Q: What does r²SCAN give for Pb3Zr2SnO9 [Cm]?
A: The volume per atom is 14 Å3/atom.

Task: estimate the PET-OMAD-S (machine-learned potential) result for Sn2PbCdTe4 [Cmmm].
Answer: volume per atom 30 Å3/atom

Q: What does r²SCAN give for Ni4Pd3Cu3La2 [Cmmm]?
A: The volume per atom is 16 Å3/atom.

Q: What does GGA-PBEsol give for MnTaTi [I4mm]?
A: The volume per atom is 14 Å3/atom.

Task: estimate the SevenNet-0 (machine-learned potential) result for Al3AgTa2 [P63/mmc].
Answer: volume per atom 16 Å3/atom

Task: estimate the r²SCAN result for Sn2Ni3CuAu [Cm].
Answer: volume per atom 16 Å3/atom

Task: estimate the r²SCAN result for Al3MnSc3Si2 [P-62m] (remark: not the ground state).
Answer: volume per atom 17 Å3/atom

Task: estimate the SOGGA11 result for ScRhPt2 [C2/m].
Answer: volume per atom 16 Å3/atom

Task: estimate the r²SCAN result for ruthenium dinitride [Pnnm].
Answer: volume per atom 9 Å3/atom

Task: estimate the r²SCAN result for Al6N5P [R3].
Answer: volume per atom 12 Å3/atom

Task: estimate the r²SCAN result for SnInAu2Ba [P4/nmm].
Answer: volume per atom 27 Å3/atom

Q: What does PET-OMat-S (machine-learned potential) give for Pt5Rh2 [C2/m]?
A: The volume per atom is 15 Å3/atom.

Q: What does r²SCAN give for Ti3Ni5 [P4/mmm]?
A: The volume per atom is 12 Å3/atom.

Q: What does GGA-PBEsol give for Sc6S2Se [C2/m]?
A: The volume per atom is 19 Å3/atom.

Task: estimate the GGA-PBEsol result for Nb2ScLuO8 [P2].
Answer: volume per atom 12 Å3/atom

Measurements on Au (P63/mmc) find a volume of 17.77 Å³/atom (diffraction).
Task: estimate the PET-OMat-S (machine-learned potential) result for hcp gold.
Answer: volume per atom 18 Å3/atom

Q: What does GGA-PBEsol give for Np3YH8 [Pm-3m]?
A: The volume per atom is 11 Å3/atom.

Q: What does GGA-PBEsol give for HgCdCa2Ge2 [P-4m2]?
A: The volume per atom is 23 Å3/atom.

Task: estimate the MACE-MPA-0 (machine-learned potential) result for Ni2HfTe3 [C2/m].
Answer: volume per atom 23 Å3/atom

Task: estimate the PET-MAD-S 1.6 (machine-learned potential) result for Zr4Sb2AsP [P-3m1].
Answer: volume per atom 22 Å3/atom

Q: What does HSE06 give for Ga4Te5Se [P1]?
A: The volume per atom is 31 Å3/atom.

Q: What does N12 give for La3IrO7 [Cmcm]?
A: The volume per atom is 14 Å3/atom.

Task: estimate the GGA-PBEsol result for Co2MoTi3 [P4/mmm].
Answer: volume per atom 14 Å3/atom

Q: What does r²SCAN give for CoYb3 [Pnma]?
A: The volume per atom is 25 Å3/atom.